Computed values

When Fe2InRh3 [P-3m1] (-1% biaxial strain in the (11-20) plane) is calculated with DFT (PBEsol), the net magnetic moment is 1.4 μB/atom. We ran DFT (PBEsol) on ScInO3 [R3c] (-0.75% biaxial strain in the (10-10) plane) and found that its lattice constant c is 14.33 Å, its density is 5.702 g/cm³, its mean distance to the nearest neighbour is 2.068 Å, its shortest distance from O to its first shell of neighbours is 2.050 Å, its longest distance from O to its first shell of neighbours is 2.276 Å and its strain normal to the (10-10) plane is 0.712 %. Experiment gives unstrained RuS2 (Pa-3) a volume of 14.72 Å³/atom (diffraction). We ran DFT (PBE) on laurite (RuS2) (-3% uniaxial strain along [111]) and found that its volume is 15 Å³/atom. We ran HSE06@PBE on Mo2S7SeW2 [Pm] (-0.8% biaxial strain in the (001) plane) and found that its calculated smallest direct gap is 1.855 eV. When L11 PdPt is calculated with DFT (PBEsol), the density of states within about 0.2 eV of the Fermi level is 1.838 states/eV per atom and the mean Fermi velocity is 3.484 10⁵ m/s. When HfNb2O8Ti [Cmm2] (+3% uniaxial strain along [001]) is calculated with DFT (PBEsol), the longest distance from Hf to its first shell of neighbours is 2.101 Å and the mean transverse strain is -1.050 %. Experiment gives unstrained O2Si (P3121) a = 4.916, c = 5.409 Å (diffraction). Experiment gives unstrained O2Si (β-quartz (low-temperature, trigonal), P3121) a density of 2.65 g/cm³ (298 K). When O2Si [P3121] (+2.4% biaxial strain in the (0001) plane) is calculated with DFT-LDA, the lattice constant a is 4.994 Å, the lattice constant c is 5.359 Å, the density is 2.585 g/cm³, the mean distance to the nearest neighbour is 1.614 Å, the shortest distance from Si to its first shell of neighbours is 1.614 Å and the longest distance from Si to its first shell of neighbours is 1.618 Å. When AlAs3Ga2 [P3m1] is calculated with r2SCAN meta-GGA, the formation energy is -0.5 eV/atom. We ran DFT (PBE) on ordered W0.5Mo0.5Co3 [P-6m2] and found that its formation energy is -0.1 eV/atom. Measurements on unstrained NNb (Fm-3m) find a bulk modulus of 292 GPa (single crystal, from measured single-crystal elastic constants). We ran PET-OMAD-S (machine-learned potential) on NNb [Fm-3m] (on the lattice of ZrN) and found that its bulk modulus is 184 GPa. We ran DFT (PBEsol) on Co3Ir [Cmmm] (+3% biaxial strain in the (001) plane, other dimensions held) and found that its density of states within about 0.2 eV of the Fermi level is 1.332 states/eV per atom, its mean Fermi velocity is 2.922 10⁵ m/s, its spin polarisation near the Fermi level is -49.54 %, its largest spin moment on one atom is 1.914 μB, its energy relative to the unstrained cell is 33.11 meV/atom and its mean in-plane stress, positive in tension is 14.76 GPa. When ordered Ge1.5Si1.5N4 [Pm] (-0.75% biaxial strain in the (100) plane) is calculated with DFT (PBE), the lattice constant a is 7.887 Å, the lattice constant b is 2.992 Å, the lattice constant c is 7.839 Å, the density is 4.269 g/cm³, the mean distance to the nearest neighbour is 1.767 Å and the shortest distance from Ge to its first shell of neighbours is 1.816 Å. When CaPb2Bi2 [P-3m1] is calculated with DFT-LDA, the calculated band gap is 0.0 eV. When CdHg4S6Zn [Cm] is calculated with r2SCAN meta-GGA, the mean electron effective mass is 0.06 m_e. We ran DFT (PBEsol) on ZnGeN2 [P21/c] and found that its formation energy is -0.4 eV/atom. We ran DFT (PBE) on ordered Ge0.75Si0.25O2 [P2/m] and found that its volume is 9 Å³/atom. When AgInAsCl [P3m1] (-1% biaxial strain in the (0001) plane) is calculated with r2SCAN meta-GGA, the calculated band gap is 0.7 eV. Experiment gives MoPt (phase not stated) at ambient pressure a density of 15.7 g/cm³ (approximate). We ran DFT (PBEsol) on MoPt [P-6m2] (at 8 GPa) and found that its lattice constant a is 2.754 Å, its lattice constant c is 4.449 Å, its density is 16.54 g/cm³, its mean distance to the nearest neighbour is 2.734 Å and its mean distance from the Mo site to its 12 nearest neighbours is 2.744 Å. We ran DFT (PBE) on GaGe3Ni4 [Pmc21] and found that its volume is 14 Å³/atom. We ran DFT (PBEsol) on In2AlN3 [Cmc21] (+2.25% biaxial strain in the (100) plane) and found that its lattice constant a is 3.308 Å, its lattice constant b is 18.03 Å, its lattice constant c is 5.616 Å, its density is 5.923 g/cm³, its mean distance to the nearest neighbour is 1.999 Å and its shortest distance from In to its first shell of neighbours is 2.148 Å. When ordered Ga0.8Al0.2N [R3m] is calculated with SevenNet-0+D3(BJ) (machine-learned potential), the bulk modulus is 193 GPa. When Lu2ScTl9 [P-3m1] is calculated with MS2, the calculated band gap is 0.0 eV. We ran HSE06@PBE on Cd4SSe2Te [Pm] (+1.5% uniaxial strain along [010]) and found that its calculated band gap is 1.0 eV. We ran DFT (PBE) on Mn2CuCoGe2 [P-6m2] (+0.8% uniaxial strain along [1-100]) and found that its mean transverse strain is -0.255 %.